DFT (PBEsol) predicts that YTi$_{3}$ (No. 63) has a lowest optical phonon at the zone centre (negative if imaginary) of 84.81 cm⁻¹, an electron-phonon coupling constant λ of 0.461 and an electrons' mean free path at 300 K of 2.818 nm.
Experiment gives CdGa2O4 (Fd-3m) a band gap of 3.5 eV (powder, diffuse reflectance). hybrid DFT (HSE06) predicts that spinel cadmium gallate (No. 227) has a theoretical band gap of 3.4 eV.
DFT (r2SCAN) predicts that In2GaAl2P5 (I-4m2) (+1.5% shear strain between [110] and [001]) has a lowest optical phonon at the zone centre (negative if imaginary) of 61.67 cm⁻¹, a mean electronic relative permittivity of 8.592 and a long-wavelength refractive index (mean over directions) of 2.931.
Measurements on TlF (P4/nmm) at ambient pressure find a volume of 21.91 Å³/atom (diffraction). vdW-DF3-opt2 gives TlF (P4/nmm) (at 0.5 GPa) a volume of 21 Å³ per atom.
HSE03 predicts that CaNi2LiZn2 (P-3m1) has a lowest optical phonon at the zone centre (negative if imaginary) of 57.54 cm⁻¹.
DFT (PBEsol) predicts that Ta$_{3}$Cu$_{2}$ (No. 139) has a volume of 15 Å³ per atom.
SevenNet-0 (machine-learned potential) gives Ta6O (C2/m) (+2.4% biaxial strain in the (001) plane, other dimensions held) an energy relative to the unstrained cell of 20.79 meV/atom and a mean in-plane stress, positive in tension of 7.948 GPa.
hybrid DFT (HSE06) gives OsPd$_{5}$ (No. 65) an elastic Debye temperature of 352.3 K.
PET-OMat-S (machine-learned potential) gives Co$_{2}$MnIn (No. 225) a longitudinal speed of sound in a polycrystal of 4.993 km/s, a transverse speed of sound in a polycrystal of 2.613 km/s and an elastic Debye temperature of 367.3 K.
r2SCAN+SOC predicts that W$_{3}$TiSi$_{8}$ (No. 123) has a formation energy of -0.3 eV per atom.
DFT (PBEsol) predicts that Cs$_{2}$CaMgAs$_{2}$ (No. 115) has a mean electron effective mass of 0.19 electron masses.
rVV10 gives Ta$_{2}$MoSe$_{4}$Te$_{2}$ (No. 156) (uniaxial strain ε = -2.4% along [11$\bar{2}$0]) a volume of 24 Å³ per atom.